formula & symmetry & system & method & remark & result & lab value \\
\hline
Fe$_{6}$PtCo & P4/mmm, no. 123 & (110) in-plane biaxial strain of +3% & DFT-PBEsol & - & mean atomic volume 12.1 Å³ per atom & - \\
GeSb$_{2}$SeTe$_{3}$ & - & sheet, uniaxial strain ε$_{xx}$ = +2%, x ∥ shortest lattice vector & PBE0@PBE & doubtful & ionization potential (IP) 6.41 eV & - \\
Ca$_{2}$HgSb & Fm$\bar{3}$m, no. 225 & (111) in-plane biaxial strain of +1% & DFT-PBEsol & - & calculated E$_{gap}$ 0.00 eV & - \\
NaMn$_{2}$O$_{3}$ & R$\bar{3}$m, no. 166 & - & PBE+U & - & mean atomic volume 15.2 Å³ per atom & - \\
hcp Zn & - & - & DFT-PBE & doubtful & average DOS within approximately ±0.2 eV of the Fermi level 0.197 states/eV per atom & - \\
MgAl$_{2}$NbO$_{6}$ & R32, no. 155 & - & DFT-PBEsol & - & mean atomic volume 9.4 Å³ per atom & - \\
Sr$_{2}$TiLaO$_{6}$ & Fm$\bar{3}$m, no. 225 & - & MACE-MPA-0 (machine-learned potential) & without LO-TO splitting & highest Γ-point phonon frequency 717 cm^-1 & - \\
CrTiNbN$_{3}$ & P3m1, no. 156 & (0001) biaxial strain, ε$_{∥}$ = -3%, ε$_{⊥}$ = 0 & optB88-vdW & - & average DOS within approximately ±0.2 eV of the Fermi level 0.406 states/eV per atom; spin polarisation near the Fermi level -3.94 %; maximum site-projected spin moment 2.041 Bohr magnetons & - \\
eta-Fe$_{2}$C & - & (100) in-plane biaxial strain of +3% & DFT-PBEsol & - & mean atomic volume 9.5 Å³ per atom & - \\
Cu$_{2}$SO$_{4}$ & - & sheet & BLYP & - & CBM depth below vacuum 3.24 eV & - \\
SbAlP2 & P-4m2 & - & DFT-PBE & - & ρ$_{calc}$ 3.456 g cm⁻³; average nearest-neighbor distance 2.474 Å; lattice parameter along the a axis 4.016 Å; length of lattice vector c 6.277 Å; average distance from the Sb site to its 4 nearest neighbors 2.725 Å & - \\
MgNi4S6 & R-3 & -1.5% uniaxial strain along [0001] & WC & - & average DOS within approximately ±0.4 eV of the Fermi level 0.601 states/eV per atom & - \\
β-SbO2 & C2/c & - & DFT-PBEsol & - & m$_{h}$* (harmonic average over directions) 1.265 m_0 & - \\
InCu & P4/mmm, no. 123 & - & DFT (r2SCAN) & - & mean atomic volume 17.0 Å³ per atom & - \\
NaLaHf$_{2}$S$_{6}$ & Amm2, no. 38 & - & PBE0@PBE & - & calculated minimum direct band gap 3.016 eV & - \\
V$_{6}$BiSb & P$\bar{6}$m2, no. 187 & (11$\bar{2}$0) in-plane biaxial strain of +2% & PET-MAD-S 1.6 (machine-learned potential) & - & mean atomic volume 16.2 Å³ per atom & - \\
LiNi$_{3}$Cu$_{3}$Sn & Amm2, no. 38 & (100) in-plane biaxial strain of -2.4% & DFT (r2SCAN) & - & maximum first-shell bond length around copper 2.675 Å; (100) out-of-plane strain 1.612 % & - \\
NbP & I41md & +3% uniaxial strain along [001] & DFT-PBEsol & - & lowest zone-center optical phonon frequency (negative if imaginary) 179.6 cm^-1 & - \\
CrO$_{3}$ & Ama2, no. 40 & ε_[100] = +1%, uniaxial & r2SCAN+D3(BJ) & - & lattice parameter along the a axis 5.780 Å; lattice constant b 8.268 Å; length of lattice vector c 4.684 Å; ρ$_{calc}$ 2.967 g cm⁻³; maximum first-shell bond length around chromium 1.754 Å; mean transverse strain ε$_{trans}$ -0.261 % & CrO3 (Ama2): a = 5.743, b = 8.557, c = 4.789 Å (diffraction, on the paper's own axes); unstrained CrO3 (orthorhombic, Ama2): density = 2.81 g/cm³ \\
Sr$_{2}$ZrHfO$_{6}$ & P4mm, no. 99 & - & MACE-MPA-0 (machine-learned potential) & without LO-TO splitting & highest Γ-point phonon frequency 779 cm^-1 & - \\
Fe$_{5}$CuO$_{8}$ & R$\bar{3}$m, no. 166 & - & DFT-PBE & not the ground state & maximum site-projected spin moment 3.676 Bohr magnetons & - \\
Al$_{7}$As$_{4}$Sb$_{3}$ & R3m, no. 160 & (0001) biaxial strain, ε$_{∥}$ = +1%, ε$_{⊥}$ = 0 & DFT (LDA) & - & m$_{e}$* 0.10 m_0 & - \\
Mn$_{2}$SSe & P4mm, no. 99 & - & rev-vdW-DF2 & - & average DOS within approximately ±0.2 eV of the Fermi level 0.609 states/eV per atom; avg. Fermi velocity v$_{F}$ 2.624 10⁵ m/s; spin polarisation near the Fermi level 0.06 %; maximum site-projected spin moment 1.404 Bohr magnetons & - \\
CdNiO2 & P3m1 & - & MACE-MPA-0 (machine-learned potential) & doubtful: it relaxed to a cell whose proportions differ from the given one's by over 8% & elastic constant C$_{44}$ 13.07 GPa; Poisson's ratio (Hill) 0.414; speed of sound (longitudinal, polycrystalline) 4.535 km/s; polycrystalline shear wave velocity 1.737 km/s; Debye characteristic temperature from elastic data 240.6 K & - \\
TaMnGe$_{4}$ & C2/m, no. 12 & - & DFT-PBEsol & - & magnetic moment per atom 0.18 μB/atom & - \\
TiNbN$_{2}$ & Imma, no. 74 & using the ZrNbN$_{2}$ cell parameters & SCAN & - & average DOS within approximately ±0.4 eV of the Fermi level 0.518 states/eV per atom & - \\
Cs$_{5}$Cl$_{3}$Br$_{2}$ & Cmmm, no. 65 & under uniaxial strain of +2% in the [010] direction, other dimensions fixed & DFT-PBEsol & - & m$_{e}$* 0.32 m_0 & - \\
KTlBr2 & P-3m1 & - & DFT-PBEsol & - & lowest zone-center optical phonon frequency (negative if imaginary) 40.21 cm^-1 & - \\
zinc-blende CdTe & - & pressurized to 2 GPa & DFT-PBEsol & - & mean atomic volume 32.8 Å³ per atom & CdTe (F-43m) at ambient pressure: volume = 34.01 Å³/atom (diffraction) \\
SrIn2 & P6/mmm & - & DFT-PBEsol & doubtful: it relaxed to a cell whose proportions differ from the given one's by over 8% & mean atomic volume 29.1 Å³ per atom & - \\
WMoTe$_{4}$ & P$\bar{6}$m2, no. 187 & (0001) biaxial strain, ε$_{∥}$ = +1.6%, ε$_{⊥}$ = 0 & rev-vdW-DF2 & doubtful & strain energy 5.782 meV/atom & - \\
Cu$_{2}$SiO$_{4}$ & I4$_{1}$/amd, no. 141 & (001) biaxial strain, ε$_{∥}$ = +2.4%, ε$_{⊥}$ = 0 & DFT-PBE & - & average DOS within approximately ±0.4 eV of the Fermi level 0.225 states/eV per atom; spin polarisation near the Fermi level -7.11 %; maximum site-projected spin moment 0.575 Bohr magnetons; strain energy 18.12 meV/atom; half-trace of the in-plane stress tensor (compression negative) 10.20 GPa & - \\